InK4I3Br2 in C2/m by r2SCAN (remark: doubtful) => directionally averaged hole effective mass (harmonic mean) 0.584 m₀
Ti2SiN in R3m by PBEsol => near-Fermi-level density of states (DOS, window half-width ≈ 0.2 eV) 0.320 states/eV per atom, average band velocity magnitude at EF 5.333 10⁵ m/s, Hill-averaged shear modulus GH 124.3 GPa, E_VRH 307.4 GPa, elastic modulus C11 328.7 GPa, elastic modulus C12 108.4 GPa
MgPd5 in Cmmm by PET-OMat-S (machine-learned potential) (remark: without LO-TO splitting) => top zone-centre optical mode 252 cm-1
Ca3SiF2 in Cmcm by PBEsol => lowest zone-center optical phonon frequency (negative if imaginary) 63.86 cm-1
CsAuMgTe2 in Cmme, +3% biaxial strain in the (010) plane, other dimensions held by HSE06 => computed electronic band gap 2.89 eV
SnHgS2 in P3m1, +1.5% uniaxial strain along [11-20] by PBEsol (remark: doubtful: it relaxed to a cell whose proportions differ from the given one's by over 8%) => volume 26.6 A^3/atom
CoTa2 in I4/mcm by HSEsol => volume 14.9 A^3/atom; vs experiment: volume 15.49 Å³/atom (diffraction)
Cd3Be4S6Se in R3m by PBEsol => volume 18.7 A^3/atom
wolframite-type TaScO4 in P2/c by DD-PBE0 => computed electronic band gap 5.97 eV
BiCd4TeSBr in I-4m2 by r2SCAN+SOC => volume 26.3 A^3/atom
Cu4AuHf in F-43m, biaxially strained by -1% in the (001) plane by PBEsol => computed electronic band gap 0.00 eV
In4S2Te3Se in P1 by LDA (remark: doubtful: it includes the strain energy of another functional's geometry) => In2STe2–In2SSe2 mixing energy (Imm2 endmembers as reference) 4.380 meV/atom
ordered TaAs0.4P0.6 in P-6m2 by PET-OMat-S (machine-learned potential) => elastic modulus C44 188.3 GPa, VRH Poisson's ratio 0.236, polycrystalline longitudinal sound velocity 5.472 km/s, transverse elastic wave velocity in the polycrystal 3.215 km/s, elastic-constant Debye temperature TD 416.3 K
K2BaMo2O8 in R-3m, +2% uniaxial strain along [1-100] by r2SCAN0 => computed direct gap Eg,dir 7.197 eV
beta-Co2As2O7 in C2/m, at p = 5 GPa by PBEsol+DMFT => maximum PM-phase persistent d-shell moment 2.901 μB, instantaneous d-shell moment (maximum over sites) 2.921 μB
Li2ZnSiS2Te2 in C2 by PBEsol => volume 22.8 A^3/atom
CdGeSe2 in P4/mmm by PBEsol (remark: without LO-TO splitting) => top zone-centre optical mode 157 cm-1
Y2OS2 in Ibam by PBEsol => formation energy from the elements -2.68 eV atom⁻¹
Nb3Ir in Pm-3n, +0.5% biaxial strain in the (001) plane by MACE-MPA-0 (machine-learned potential) => lowest zone-center optical phonon frequency (negative if imaginary) 69.34 cm-1
ordered In0.5Al0.5Cl3 in C2, biaxially strained by +1% in the (001) plane by HSE06+D3 => lattice parameter a 6.288 Å, length of lattice vector b 10.88 Å, lattice constant c 6.374 Å, ρ 2.852 g/cm³, mean NN distance 2.358 Å, shortest Cl nearest-neighbour distance 2.331 Å
VAlGaInAs4 in Pm by r2SCAN (remark: without LO-TO splitting) => top zone-centre optical mode 346 cm-1
InGa2Al2As5 in R3m by r2SCAN => formation energy from the elements -0.49 eV atom⁻¹
TiAg4Te2S2 in C2 by HSE06 => ρ 5.665 g/cm³, mean NN distance 2.503 Å, lattice parameter a 13.33 Å, length of lattice vector b 6.269 Å, lattice constant c 6.250 Å, angle between the a and c axes of the conventional cell 116.3 deg
Co2Ba2OSe2F2 in I4/mmm by HSE06 => formation energy from the elements -2.32 eV atom⁻¹
GaNaSe2 in I-42d by PBEsol => computed electronic band gap 1.75 eV
ordered Mg0.4Cd0.6Se in I-4m2 by HSE12 => computed electronic band gap 2.56 eV
TiTaC in Cm, lattice fixed to that of TaVC by LDA => near-Fermi-level density of states (DOS, window half-width ≈ 0.2 eV) 0.719 states/eV per atom
Ag2SrSiSSe3 in P1 by PBEsol => lowest zone-center optical phonon frequency (negative if imaginary) 34.36 cm-1
NaCl-type MgSe by WC => volume 20.3 A^3/atom
RhPt2Zn in Cmmm, -1.5% biaxial strain in the (001) plane by PET-OMat-S (machine-learned potential) => strain energy per atom 7.998 meV/atom, half-trace of the in-plane stress tensor (compression negative) -5.806 GPa
TiTa3Si2 in Fmm2, +1.5% biaxial strain in the (001) plane, other dimensions held by PBEsol => lowest zone-center optical phonon frequency (negative if imaginary) 106.9 cm-1
InCdRh in Imma by HSE06 => near-Fermi-level density of states (DOS, window half-width ≈ 0.4 eV) 0.270 states/eV per atom, Hill-averaged shear modulus GH 48.23 GPa, E_VRH 125.1 GPa, ω_max(Γ) of the simulation cell 231.1 cm-1, RhIn2–RhCd2 mixing energy (I4/mcm endmembers as reference) -57.91 meV/atom, VRH Poisson's ratio 0.297